tetragonal CoNi2Ti (space group P4/mmm, tetragonal) by GGA-PBEsol -> density of states within about 0.2 eV of the Fermi level 0.773 states/eV per atom, mean Fermi velocity 2.077 10⁵ m/s, spin polarisation near the Fermi level -55.78 %, shear modulus (Hill average) 113.7 GPa, Young's modulus (Hill average) 290.6 GPa, elastic constant C11 314.5 GPa
trigonal Ni3SnZn2 (space group P-3m1, trigonal), +1.2% [11-20]/[0001] shear strain by r²SCAN -> density of states within about 0.2 eV of the Fermi level 0.483 states/eV per atom, energy relative to the unstrained cell 0.243 meV/atom, shear stress 0.465 GPa
L12 Fe3Ga by OFR2 -> density of states within about 0.2 eV of the Fermi level 0.450 states/eV per atom, mean Fermi velocity 2.985 10⁵ m/s, spin polarisation near the Fermi level -34.27 %, largest spin moment on one atom 2.398 μB; vs measured: Fe3Ga (Fm-3m): ordered moment = 2.5 μB (for Fe)
tetragonal Te4Zr5 (space group I4/m, tetragonal), +0.8% (001) biaxial strain by rSCAN -> density of states within about 0.2 eV of the Fermi level 0.613 states/eV per atom
monoclinic AlInPSb (space group P2_1/m, monoclinic), -2% (001) biaxial strain by HSE12s -> density of states within about 0.2 eV of the Fermi level 0.223 states/eV per atom, mean in-plane stress, positive in tension -2.442 GPa
orthorhombic Ge3NiPd3Ti2 (space group Amm2, orthorhombic), -0.75% (001) biaxial strain by r²SCAN -> density of states within about 0.2 eV of the Fermi level 0.855 states/eV per atom, energy relative to the unstrained cell 1.379 meV/atom, mean in-plane stress, positive in tension -1.789 GPa
Ti5Al2C3 (space group R-3m), -1% biaxial strain in the (11-20) plane by HSE12 -> density of states within about 0.2 eV of the Fermi level 0.206 states/eV per atom
trigonal CaGe2Mn2Sc (space group P-3m1, trigonal) by r²SCAN-L -> density of states within about 0.2 eV of the Fermi level 0.678 states/eV per atom, spin polarisation near the Fermi level -57.18 %, largest spin moment on one atom 3.490 μB
VRh (space group Pmma), on the lattice of NbRh by TPSS -> density of states within about 0.2 eV of the Fermi level 1.176 states/eV per atom, mean Fermi velocity 3.328 10⁵ m/s, spin polarisation near the Fermi level -2.76 %, largest spin moment on one atom 1.164 μB
tetragonal GaIn2Zr3 (space group P4/mmm, tetragonal), -2.25% uniaxial deformation along [100] by optB86b-vdW -> density of states within about 0.2 eV of the Fermi level 0.758 states/eV per atom
Eu4PdCuZn2 (space group P-6m2) by rVV10 (remark: doubtful) -> density of states within about 0.2 eV of the Fermi level 1.416 states/eV per atom
MoPt5 (space group P4/mmm), on the lattice of CrPt5 by r²SCAN -> density of states within about 0.2 eV of the Fermi level 1.184 states/eV per atom
tetragonal SSe4Y5 (space group I4/mmm, tetragonal) by OFR2 -> density of states within about 0.2 eV of the Fermi level 0.488 states/eV per atom
tetragonal As3Co4Eu (space group P4/mmm, tetragonal) by GGA-PBEsol -> density of states within about 0.2 eV of the Fermi level 0.675 states/eV per atom, spin polarisation near the Fermi level 19.74 %, largest spin moment on one atom 6.732 μB
orthorhombic GeSiTi3 (space group Cmcm, orthorhombic) by optPBE-vdW -> density of states within about 0.2 eV of the Fermi level 0.866 states/eV per atom
tetragonal Cu2FeGaSe4 (space group I-42m, tetragonal) by v2-sregTM -> density of states within about 0.2 eV of the Fermi level 0.519 states/eV per atom, spin polarisation near the Fermi level 7.49 %, largest spin moment on one atom 3.150 μB
LaTiNi2Ge2 (space group P-3m1), +3% biaxial strain in the (0001) plane, other dimensions held by rVV10 -> density of states within about 0.2 eV of the Fermi level 0.740 states/eV per atom
hexagonal As2CrZr6 (space group P-62m, hexagonal), pressure: 15 GPa by DFT-LDA -> density of states within about 0.2 eV of the Fermi level 0.738 states/eV per atom
tetragonal Ni3PdPt4 (space group I4/mmm, tetragonal), +1.5% (110) biaxial strain by HSE -> density of states within about 0.2 eV of the Fermi level 0.418 states/eV per atom, spin polarisation near the Fermi level -35.01 %, largest spin moment on one atom 1.408 μB
tetragonal Al4CuPt5 (space group P4/mmm, tetragonal), with the lattice vectors of Ni5CuAl4 by PBEsol+SOC -> density of states within about 0.2 eV of the Fermi level 0.346 states/eV per atom
tetragonal AuTa4 (space group I4/m, tetragonal) by GGA-PBEsol -> density of states within about 0.2 eV of the Fermi level 0.855 states/eV per atom, shear modulus (Hill average) 66.09 GPa, Young's modulus (Hill average) 179.4 GPa, elastic constant C11 295.6 GPa, elastic constant C12 139.5 GPa, elastic constant C13 187.5 GPa
IrCo3Al4 (space group P4/mmm) by optB88-vdW -> density of states within about 0.2 eV of the Fermi level 0.493 states/eV per atom
trigonal Al2MoTi3 (space group P-3m1, trigonal), -1.5% uniaxial deformation along [0001] by r²SCAN+rVV10 (remark: doubtful: the average over energy may be far from the value at the Fermi level itself, and can even change the other way) -> density of states within about 0.2 eV of the Fermi level 0.395 states/eV per atom
tetragonal NTaV (space group P4/nmm, tetragonal) by OFR2 -> density of states within about 0.2 eV of the Fermi level 0.461 states/eV per atom
hexagonal GeNTi2 (space group P6_3/mmc, hexagonal), +6.75% [0001]/[1-100] shear strain by vdW-DF-cx -> density of states within about 0.2 eV of the Fermi level 0.549 states/eV per atom
tetragonal CoFePd6 (space group P4/mmm, tetragonal), (001) biaxial strain, ε∥ = -2.25%, ε⊥ = 0 by GGA-PBEsol -> density of states within about 0.2 eV of the Fermi level 1.279 states/eV per atom, spin polarisation near the Fermi level -60.57 %, largest spin moment on one atom 3.139 μB, magnetocrystalline anisotropy (positive for an easy axis) -0.013 meV/atom, magnetocrystalline anisotropy per volume (positive for an easy axis) -0.160 MJ/m³, orbital moment of the most magnetic element 0.070 μB
tetragonal AgPd2Sn (space group P4/mmm, tetragonal) by r²SCAN -> density of states within about 0.2 eV of the Fermi level 0.576 states/eV per atom
HfPdRuGa (space group F-43m) by rMS-RPBEl -> density of states within about 0.2 eV of the Fermi level 0.646 states/eV per atom, mean Fermi velocity 4.118 10⁵ m/s
tetragonal AsPd5Pt (space group P4/mmm, tetragonal), -1.5% (001) biaxial strain by TM -> density of states within about 0.2 eV of the Fermi level 0.633 states/eV per atom, energy relative to the unstrained cell 5.556 meV/atom, mean in-plane stress, positive in tension -3.704 GPa
hexagonal RuSeTeZr6 (space group P-6, hexagonal) by r²SCAN -> density of states within about 0.2 eV of the Fermi level 0.706 states/eV per atom
Cr4Co2CAs (space group P-3m1) by AM05 -> density of states within about 0.2 eV of the Fermi level 1.066 states/eV per atom
hexagonal CuSr (space group P6_3/mmc, hexagonal) by PBEsol+D3(BJ) -> density of states within about 0.2 eV of the Fermi level 0.559 states/eV per atom